Calculated properties

With r2SCAN+rVV10, we obtain for K₂MgSnS₄ in I-42m, #121 a volume of 24.4 Å³ per atom. With PBEsol, we obtain for the Fe₂Co₃Ge (10-10) surface in P-3m1, #164 (10.3 Å thick) a surface energy of 2.40 J/m². With PBEsol, we obtain for the point defect Cd_Ru (site 1 of 3) in Ru₇B₃ in P6₃mc, #186 (sublattice concentration 1/28) a density of states within about 0.4 eV of the Fermi level of 0.843 states/eV per atom. Calculations on the CuPtSb (010) surface in Cmce, #64 (12.0 Å thick) with HSE06 yield a theoretical band gap of 0.00 eV. Calculations on ThIr₂Ge₂ in P4/nmm, #129 with r2SCAN yield a lattice constant a of 4.254 Å, a lattice constant c of 10.14 Å, a density of 13.79 g/cm³, a mean distance to the nearest neighbour of 2.623 Å and a shortest distance between two atoms of 2.436 Å. With PBEsol, we obtain for the Au₆AgSn₈ (10-11) surface in R-3, #148 (13.1 Å thick) a surface energy of 0.50 J/m². With rMS-RPBEl, we obtain for the (001) surface of Ca2MgO3 in Immm (19.5 Å film) an ionization potential of 3.11 eV. With r2SCAN, we obtain for the point defect V_Nb⁰ (next to 4 Ir and 8 Ru) in Nb₃Ru₇Ir₂ in P-4m2, #115 (48-atom supercell) (remark: doubtful: the average over energy may be far from the value at the Fermi level itself, and can even change the other way) a density of states within about 0.4 eV of the Fermi level of 1.008 states/eV per atom. Calculations on Mg substituting for Ti in B11 TiAu in P4/nmm (1 in 16) with r2SCAN yield a lattice constant a of 3.343 Å, a lattice constant c of 6.056 Å, a mean distance from the doped site to its 14 nearest neighbours of 3.008 Å and a change in volume per atom of 0.559 %. With SevenNet-l3i5 (machine-learned potential), we obtain for the point defect S_O (4-fold site) in KNaGdTaO₅ in P4/nmm, #129 (sublattice concentration 1/20) a substitution energy of 3.03 eV. Calculations on IrNiCu₅ in Cm, #8 with r2SCAN+rVV10 (remark: doubtful: it includes the strain energy of another functional's geometry) yield a formation energy of 0.08 eV per atom. With r2SCAN, we obtain for GaAl₃InBP₆ in Cm, #8 a mean electron effective mass of 0.36 electron masses. Calculations on C54 TiSi₂ with r2SCAN yield a density of states within about 0.4 eV of the Fermi level of 0.338 states/eV per atom. Calculations on Hf₄CN₃ in P-3m1, #164 with r2SCAN yield a volume of 11.9 Å³ per atom. With SOGGA, we obtain for the AgAl (110) surface in P4/mmm, #123 (10.1 Å thick) a theoretical band gap of 0.00 eV. With r2SCAN, we obtain for Pd3PtCu2Al2 in Fmm2 a formation energy of -0.65 eV per atom. Calculations on the point defect V_Ru⁰ in RuGaF₆ in R-3, #148 (32-atom supercell) with r2SCAN+rVV10 yield a theoretical gap between filled and empty levels of 0.668 eV. Calculations on the Mg₂Zn₃Te₅ (100) surface in I-4m2, #119 (6.6 Å thick) with PBEsol yield a theoretical smallest direct gap of 1.653 eV. With r2SCAN, we obtain for Cd₈SO₄SeTe₂ in Pm, #6 (remark: doubtful: the cell and its end members may not have kept one structure) an energy of mixing from Cd8S5SeTe2 and Cd8O5SeTe2 in the Pmm2 structure of 30.06 meV/atom. With HSE06, we obtain for Al substituting for Sn (9-fold site) in Y3NiSn5 in P31m (1 in 15) a density of states within about 0.4 eV of the Fermi level of 0.449 states/eV per atom. With PET-OMAD-S (machine-learned potential), we obtain for the (10-10) surface of Ta2PdAl3 in P63/mmc (13.4 Å film) a surface energy of 2.21 J/m². With r2SCAN, we obtain for the point defect S_O in Cs₃TeO₄F in P-43m, #215 (sublattice concentration 1/16) a lattice constant a of 6.234 Å, a mean distance from the doped site to its nearest neighbour of 2.264 Å and a change in volume per atom of 2.590 %. With HSE06, we obtain for SrPo in Fm-3m, #225 a lattice constant a of 6.847 Å, a density of 6.137 g/cm³, a mean distance to the nearest neighbour of 3.424 Å and a mean distance from Sr to its 6 nearest neighbours of 3.424 Å. Experiment gives it a = 6.796 Å and a density of 6.3 g/cm³ (halite type). With rigid-ion Morse (force field), we obtain for MgZnGeO₄ in Cm, #8 a shear modulus (Hill average) of 26.27 GPa, a Young's modulus (Hill average) of 72.79 GPa, a highest zone-centre vibration of the computed cell of 940.3 cm⁻¹, a Poisson's ratio (Hill average) of 0.386, a longitudinal speed of sound in a polycrystal of 5.608 km/s and a transverse speed of sound in a polycrystal of 2.420 km/s. With PBEsol, we obtain for the point defect Ag_Hf (8-fold site) in Hf₅Ge₃ in P6₃/mcm, #193 (sublattice concentration 1/20) a substitution energy of 1.90 eV. Calculations on FrLiHgSe₂ in I-4m2, #119 with HSE06 yield a theoretical smallest direct gap of 1.673 eV. With LDA, we obtain for RbAlS₂ in C2/c, #15 an onset of strong absorption (10 per μm) of 4.266 eV, a reflectance at 589 nm of 14.15 %, a refractive index at 589 nm of 2.206, an extinction coefficient at 589 nm of 0.000, a refractive index at 193 nm of 2.547 and an extinction coefficient at 193 nm of 1.729. Calculations on the (11-20) surface of Y2ScN3 in P-3m1 (10.0 Å film) with HSE06 yield an ionization potential of 3.47 eV. Calculations on the Fe₅Ni (010) surface in C2/m, #12 (14.6 Å thick) with PBEsol (remark: not the ground state; doubtful) yield a surface energy of 3.02 J/m². With r2SCAN, we obtain for a 2D sheet of Ge₃Te₄ in R-3m, #166 (layer count 1) (remark: doubtful) a density of states within about 0.2 eV of the Fermi level of 0.553 states/eV per atom. Calculations on Ti3MoC3N in R3m with PET-OMat-S (machine-learned potential) (remark: without LO-TO splitting) yield a highest zone-center phonon frequency of 686 cm⁻¹. Calculations on the point defect Pd_Te⁰ in TaPd₆Te in P4/mmm, #123 (32-atom simulation cell, with respect to the elemental phases) with r2SCAN+SOC (remark: doubtful: it includes the strain energy of another functional's geometry) yield a formation energy of 0.13 eV.